Calculations on H2HgF4 in C2/m (at 6 GPa) with HSE06+D3 yield a volume of 10.1 Å³ per atom. With DFT-HSE06, we obtain for MnGaSi in I4/mmm (-2% biaxial strain in the (001) plane) a volume of 12.8 Å³ per atom. Calculations on NaSrZnAs in Imm2 with DFT-r2SCAN yield a volume of 25.1 Å³ per atom. With DFT-PBEsol, we obtain for Mg2ZnHg3Se3Te3 in Cm a volume of 29.7 Å³ per atom. With DFT-PBEsol, we obtain for ScRuNiAl in F-43m a volume of 13.9 Å³ per atom. Calculations on MoRu3Si2 in P4/mmm with TPSS yield a volume of 13.1 Å³ per atom. Calculations on HfPdAgIn in F-43m with vdW-DF-cx yield a volume of 17.8 Å³ per atom. With PET-OMAD-S (machine-learned potential), we obtain for PbSnSSe in R3m a volume of 26.0 Å³ per atom. With PET-OMAD-S (machine-learned potential), we obtain for In3GaAl2P6 in Pmm2 a volume of 22.7 Å³ per atom. Calculations on NaHgPS4 in I-4 with DFT-r2SCAN yield a volume of 26.8 Å³ per atom. With DFT (LDA), we obtain for MoN2 in P-6m2 a volume of 9.2 Å³ per atom. With PET-OMAD-S (machine-learned potential), we obtain for Sc3In3Al2N8 in P2/m a volume of 11.0 Å³ per atom. Calculations on Rb2NaCaF6 in Fm-3m (at 12 GPa) with HISS yield a volume of 14.4 Å³ per atom. With HSE06+D3(BJ), we obtain for BiSCl in P3m1 a volume of 26.8 Å³ per atom. Experiment gives BiSCl (Pnma) a volume of 25.79 Å³/atom (diffraction). With GFN1-xTB (tight binding), we obtain for Ga3AlPAs3 in Pmm2 (-3% biaxial strain in the (001) plane) a volume of 22.4 Å³ per atom. Calculations on CeC2 in I4/mmm with HISS yield a volume of 14.1 Å³ per atom. Experimentally, CeC2 (I4/mmm) has a volume of 16.21 Å³/atom (diffraction).